Computed values

When Mn5 Si16 V3 (I4/mmm) is calculated with DFT-r2SCAN, the volume per atom is 11.8 A^3/atom.
When Ca4 O5 Zn1 (I4/m) is calculated with DFT-r2SCAN, the net spin moment is 0.00 μB per atom.
We ran DFT-r2SCAN on Y-247 (Ba4Y2Cu7O14) and found that its maximum local magnetic moment is 0.50 Bohr magnetons, its magnetization is 0.00 T, its modulus of the electron spin polarization P(EF) is 47 % and its magnetic energy difference ΔE = E_other − EFM (lowest-energy other order) is -55 meV per magnetic atom.
We ran the study of adsorption in HSE06+D4 (starting from r2SCAN's structures) on Co1 Cr1 O4 Sc1(110) (Imma) (slab: large) and found that its HSE06-D4 adsorption energy of CO is -0.75 eV.
When orthorhombic PdSi(013) is calculated with DFT-r2SCAN, the work function is 4.67 eV.
We ran DFT-r2SCAN on ScAuSi (F-43m) and found that its volume per atom is 19.4 A^3/atom. In the lab, ScAuSi (P-6m2) shows a volume of 17.42 Å³/atom (diffraction).
We ran r2SCAN+D4 on BiAl2O3F3 (Pnma) and found that its net spin moment is 0.00 μB per atom.
We ran the study of a defect in HSE06 (with r2SCAN's lattice and size correction) on a Ta_Ti center in Be1 Cu2 Te4 Ti1 (P-42m) and found that its HSE06 tantalum donor ionization energy is 0.62 eV and its deepest defect transition level measured from the nearer of the VBM and CBM (HSE06) is 0.62 eV.
When Al3 Ge1 P2(103) (I-4m2) is calculated with DFT-r2SCAN, the surface energy γ is 1.06 J m⁻².
When Al5 B1 Tc3 (Cmcm) is calculated with DFT-r2SCAN, the bulk modulus B0 is 184 GPa.
When Au1 N1 Nb2 (Cmcm) is calculated with DFT-r2SCAN, the ρ is 11.51 g cm⁻³, the decomposition energy (negative if stable) is 58 meV atom⁻¹, the E_coh per atom is 5.98 eV atom⁻¹ and the DOS(EF) is 0.49 per eV per atom.
When Al1 C2 Nb3 (P-3m1) is calculated with DFT (LDA), the ρ is 7.12 g cm⁻³, the decomposition energy (negative if stable) is 59 meV atom⁻¹ and the DOS(EF) is 0.45 per eV per atom.
We ran DFT-r2SCAN on Al1 B2 Bi1 O6 (P63/m) and found that its G is 58 GPa and its Young's modulus (Y) is 156 GPa.
We ran DFT-PBEsol on Te8 Ti5 (R3) and found that its ρ is 6.64 g cm⁻³, its decomposition energy (negative if stable) is 23 meV atom⁻¹ and its DOS(EF) is 0.80 per eV per atom.
When the (130) surface plane of nickelphosphide (Ni3P) (non-spin-polarized) is calculated with DFT-r2SCAN, the work function is 4.75 eV.
We ran DFT-r2SCAN on Bi4 O18 Ti9 (Pmmm) and found that its volume per atom is 13.7 A^3/atom.
When ordered Hf0.25Zr0.75O2 (P1) is calculated with DFT-HSE06, the theoretical minimum direct band gap is 5.74 eV.
When Cs1 Ge2 Ir4 La1 Si2 (P4/mmm) is calculated with DFT-PBEsol, the G is 50 GPa and the Young's modulus (Y) is 121 GPa.
When In1 Na1 O2(10-14) (R-3m) is calculated with DFT-r2SCAN, the ionization energy is 5.27 eV.
We ran r2SCAN0 on Al15 As1 Hf7 Mg1 O40 (Pm) and found that its theoretical band-gap energy is 7.31 eV.
When KRhSb (P4/nmm) is calculated with DFT-r2SCAN, the ΔEf is -0.49 eV atom⁻¹.
When the (110) surface of Ti3CN2 (I4/mmm) is calculated with DFT-r2SCAN, the work function is 3.16 eV.
We ran DFT-r2SCAN on Mo1 N4 Sc2 Zr1 (P2/c) and found that its ρ is 6.21 g cm⁻³, its E_coh per atom is 6.53 eV atom⁻¹ and its DOS(EF) is 0.182 per eV per atom.
When Ga1 O4 Ta1 (P21212) is calculated with DFT-r2SCAN, the volume per atom is 10.7 A^3/atom.